At the GFN1-xTB (tight binding) level, monoclinic ordered Ge0.375Si0.625 (Cm) shows a calculated largest energy gap near the Fermi level of 0.305 eV and a calculated HOMO-LUMO gap of 0.305 eV. Experimentally, SbSI (Pnma) has an optical gap of 1.95 eV (paraelectric, 300 K, optical absorption edge). According to HSE06@PBE, orthorhombic SbSI (Pnma) has a calculated largest energy gap near the Fermi level of 2.276 eV and a calculated HOMO-LUMO gap of 2.276 eV. At the LDA level, V_O^0 (site 6 of 6) in tetragonal Ba2SrTi3O9 (P4mm) (calculated in a cell of 30 atoms) shows a calculated largest energy gap near the Fermi level of 2.037 eV and a calculated HOMO-LUMO gap of 0.000 eV. Measurements on NaNO2 (Imm2) find an optical gap of 3.22 eV (77 K, optical absorption onset). At the HSE06@PBE level, ferroelectric NaNO2 shows a calculated largest energy gap near the Fermi level of 4.342 eV and a calculated HOMO-LUMO gap of 4.342 eV. According to PBEsol, InAlPAs (Pmm2) has a calculated largest energy gap near the Fermi level of 1.027 eV and a calculated HOMO-LUMO gap of 1.027 eV. According to PBE, Sb_Si in monoclinic ZnSnSi2O7 (C2) (substituted fraction x = 1/6) has a calculated largest energy gap near the Fermi level of 1.945 eV and a calculated HOMO-LUMO gap of 0.000 eV. According to PBE, trigonal ordered WSe1.75Te0.25 (P3m1) has a calculated largest energy gap near the Fermi level of 0.664 eV and a calculated HOMO-LUMO gap of 0.664 eV. Experimentally, CaTe (Fm-3m) has an optical gap of 4.1 eV. According to HSE06@PBE, rocksalt CaTe has a calculated largest energy gap near the Fermi level of 2.472 eV and a calculated HOMO-LUMO gap of 2.472 eV. According to PBEsol, V_Y^0 (site 2 of 2) in monoclinic Sc4Y3N7 (C2/m) (calculated in a cell of 42 atoms) (remark: doubtful: the moment doesn't fit the electron count, so bands are partly filled on this k-mesh) has a calculated largest energy gap near the Fermi level of 0.411 eV and a calculated HOMO-LUMO gap of 0.000 eV. At the HSE06@PBE level, trigonal ordered Cd0.5Zn0.5S (P3m1) shows a calculated largest energy gap near the Fermi level of 2.443 eV and a calculated HOMO-LUMO gap of 2.443 eV. As measured, SiO2 (amorphous, fused silica) has a band gap of 9.0 eV (298 K). At the PBE0@PBE level, alpha-cristobalite SiO2 (P41212) shows a calculated largest energy gap near the Fermi level of 8.028 eV and a calculated HOMO-LUMO gap of 8.028 eV. As measured, SrTe (Fm-3m) has a smallest direct gap of 3.6 eV (optical spectroscopy). According to HSE06@PBE, rocksalt SrTe (Fm-3m) has a calculated largest energy gap near the Fermi level of 2.512 eV and a calculated HOMO-LUMO gap of 2.512 eV. According to PBE, Zn_Mg^0 (site 3 of 3) in trigonal Mg3Zn3S5Se (P3m1) (calculated in a cell of 36 atoms) has a calculated largest energy gap near the Fermi level of 1.701 eV and a calculated HOMO-LUMO gap of 1.701 eV. According to PBE, tetragonal ordered Hf0.25Zr0.5Ti0.25O2 (P-42m) has a calculated largest energy gap near the Fermi level of 3.425 eV and a calculated HOMO-LUMO gap of 3.425 eV. According to PBE+D3, Si2GeN4 (P21/m) has a calculated largest energy gap near the Fermi level of 3.731 eV and a calculated HOMO-LUMO gap of 3.731 eV. At the vdW-DF-cx level, orthorhombic ordered Sr0.8Ca0.2Cl2 (Immm) shows a calculated largest energy gap near the Fermi level of 5.538 eV and a calculated HOMO-LUMO gap of 5.538 eV. When InSe (P63/mmc) is measured, the band gap is 1.28 eV. According to PBE, β-InSe has a calculated largest energy gap near the Fermi level of 0.439 eV and a calculated HOMO-LUMO gap of 0.439 eV. At the HSE06 level, Zn_Cd^0 in trigonal CdZn2Te3 (P3m1) (calculated in a cell of 24 atoms) shows a calculated largest energy gap near the Fermi level of 1.733 eV and a calculated HOMO-LUMO gap of 1.733 eV. According to HSE06@PBE, monoclinic ordered Mg0.2Zn0.8S0.2Se0.8 (Cm) has a calculated largest energy gap near the Fermi level of 2.329 eV and a calculated HOMO-LUMO gap of 2.329 eV. At the PBE+D3(BJ) level, monoclinic ordered Mg0.6Zn0.4O (C2/m) shows a calculated largest energy gap near the Fermi level of 2.828 eV and a calculated HOMO-LUMO gap of 2.828 eV. At the PBEsol level, trigonal Sn3SiGe5C9 (P31m) shows a calculated largest energy gap near the Fermi level of 1.118 eV and a calculated HOMO-LUMO gap of 1.118 eV. Experiment gives undoped InN (zincblende, F-43m) a band gap of 0.61 eV (direct). According to PBE, a neutral N vacancy in InN (F-43m) (32-atom cell) has a calculated largest energy gap near the Fermi level of 0.932 eV and a calculated HOMO-LUMO gap of 0.000 eV. As measured, undoped CdSe (P63mc) has a band gap of 1.74 eV (300 K). According to HSE06, P_Se in cadmoselite (CdSe) (substituted fraction x = 1/18) has a calculated largest energy gap near the Fermi level of 1.224 eV, a calculated HOMO-LUMO gap of 0.104 eV and a largest local spin magnetic moment μ_spin of 0.156 Bohr magnetons. At the HSE06@PBE level, P_As^0 in monoclinic Ga2AlP2As (Cm) (calculated in a cell of 36 atoms) shows a calculated largest energy gap near the Fermi level of 2.271 eV and a calculated HOMO-LUMO gap of 2.271 eV.